First-principles data

IrCo2Ga3 intermetallic (P4/mmm, no. 123), 3 GPa | GGA-PBE | density of states within about 0.2 eV of the Fermi energy 0.386 states/eV per atom | electron spin polarization in an energy window around E_F 28.99 % | maximum site-projected spin moment 0.334 μB
platinum molybdenum selenide PtMoSe4, atomically thin sheet | WC | density of states within about 0.2 eV of the Fermi energy 0.821 states/eV per atom
SeTeTi (P-6m2, no. 187), ε_biax = +3% in the (0001) plane | rev-vdW-DF2 | density of states within about 0.2 eV of the Fermi energy 0.607 states/eV per atom | E_strain 12.53 meV per atom | average in-plane stress (tensile positive) 2.800 GPa
Cu2S (F-43m), on the lattice of Cu2Se | r²SCAN (remark: doubtful) | density of states within about 0.2 eV of the Fermi energy 0.073 states/eV per atom
VWCN (Pmm2) | GGA-PBEsol | density of states within about 0.2 eV of the Fermi energy 0.140 states/eV per atom
FePd intermetallic (R-3m, no. 166), ε_biax = -3% in the (0001) plane | GGA-PBEsol | density of states within about 0.2 eV of the Fermi energy 0.719 states/eV per atom | mean Fermi velocity ⟨v_F⟩ 4.484 10⁵ m/s | electron spin polarization in an energy window around E_F -54.53 % | maximum site-projected spin moment 2.765 μB | E_strain 30.56 meV per atom | average in-plane stress (tensile positive) -13.34 GPa [experiment: unstrained FePd (P4/mmm): ordered moment = 3.01 μB (powder, for Fe, neutron diffraction at room temperature)]
ordered InSe0.75S0.25 (Pm-3m, no. 221), +1.5% strain applied along the [111] axis | r²SCAN | density of states within about 0.2 eV of the Fermi energy 0.477 states/eV per atom | E_strain 0.535 meV per atom | stress along the uniaxial loading direction (positive for tension) 0.573 GPa
Fe2CoPtNi4 intermetallic (Pmm2, no. 25), +3% strain applied along the [010] axis | GGA-PBEsol | density of states within about 0.2 eV of the Fermi energy 0.685 states/eV per atom | electron spin polarization in an energy window around E_F -51.95 % | maximum site-projected spin moment 2.891 μB | E_strain 6.660 meV per atom | stress along the uniaxial loading direction (positive for tension) 6.468 GPa
RuCoAl2 intermetallic (Fm-3m, no. 225) | GGA-PBEsol | density of states within about 0.2 eV of the Fermi energy 0.537 states/eV per atom | mean Fermi velocity ⟨v_F⟩ 4.534 10⁵ m/s
NiCuAl6 intermetallic (P-6m2, no. 187) | DFT-LDA | density of states within about 0.2 eV of the Fermi energy 0.497 states/eV per atom
CuFeOTe (P4/nmm, no. 129) | rev-vdW-DF2 | density of states within about 0.2 eV of the Fermi energy 0.901 states/eV per atom | electron spin polarization in an energy window around E_F -59.48 % | maximum site-projected spin moment 3.076 μB
titanium manganese indium antimonide Ti3Mn3InSb (Amm2, no. 38) | r²SCAN (remark: doubtful) | density of states within about 0.2 eV of the Fermi energy 0.734 states/eV per atom | electron spin polarization in an energy window around E_F 1.39 % | maximum site-projected spin moment 3.299 μB
rock salt CNb | WC | density of states within about 0.2 eV of the Fermi energy 0.365 states/eV per atom | mean Fermi velocity ⟨v_F⟩ 8.126 10⁵ m/s
Ge2SbV (R3m, no. 160), ε_biax = +3.6% in the (0001) plane | GGA-PBE | density of states within about 0.2 eV of the Fermi energy 0.937 states/eV per atom | mean Fermi velocity ⟨v_F⟩ 2.290 10⁵ m/s | E_strain 15.11 meV per atom | average in-plane stress (tensile positive) 3.065 GPa
TiVS4 (P-3m1) | DFT-LDA | density of states within about 0.2 eV of the Fermi energy 0.592 states/eV per atom | maximum site-projected spin moment 0.000 μB | electron spin polarization in an energy window around E_F 6.46 %
rock-salt GaAs (Fm-3m) | LAK | density of states within about 0.2 eV of the Fermi energy 0.545 states/eV per atom | mean Fermi velocity ⟨v_F⟩ 8.951 10⁵ m/s | energy relative to zinc blende 579.0 meV per atom
chromium iron arsenide Cr3FeAs4 (P2/m, no. 10) | revPBE | density of states within about 0.2 eV of the Fermi energy 0.615 states/eV per atom | electron spin polarization in an energy window around E_F 12.09 % | maximum site-projected spin moment 2.350 μB
Ba2NbO6Sb (Pmm2, no. 25) | r²SCAN+rVV10 | density of states within about 0.2 eV of the Fermi energy 0.128 states/eV per atom
cobalt germanide CoGe (F-43m, no. 216) | PW91 | density of states within about 0.2 eV of the Fermi energy 0.622 states/eV per atom | mean Fermi velocity ⟨v_F⟩ 5.028 10⁵ m/s
molybdenum tantalum arsenide MoTaAs3 (C2/m, no. 12), +1% strain applied along the [100] axis | GGA-PBE | density of states within about 0.2 eV of the Fermi energy 0.439 states/eV per atom | E_strain 0.757 meV per atom | stress along the uniaxial loading direction (positive for tension) 1.278 GPa
Cd2Zn intermetallic (I4/mmm, no. 139) | GGA-PBE | density of states within about 0.2 eV of the Fermi energy 0.356 states/eV per atom | mean Fermi velocity ⟨v_F⟩ 12.90 10⁵ m/s | isotropic shear modulus μ (Hill approximation) 6.56 GPa | aggregate Young's modulus Y (VRH) 19.00 GPa | single-crystal elastic constant C11 71.68 GPa | single-crystal elastic constant C12 63.99 GPa
CuPt intermetallic (P4/mmm, no. 123), [100]–[001] shear strain: +0.75% | r²SCAN | density of states within about 0.2 eV of the Fermi energy 0.826 states/eV per atom | E_strain 0.213 meV per atom | shear stress 0.692 GPa
B2 LuMg | SCAN | density of states within about 0.2 eV of the Fermi energy 1.020 states/eV per atom | mean Fermi velocity ⟨v_F⟩ 4.162 10⁵ m/s
Zr2S3Se (P3m1), on the lattice of Mo2S3Se | PBE+D3(BJ) | density of states within about 0.2 eV of the Fermi energy 0.539 states/eV per atom